Rb3PbCl5 (Pnma): theory against experiment

Volume
- experiment: 31.65 Å³/atom (diffraction)
- calculated, r2SCAN+rVV10: 30.76 Å³/atom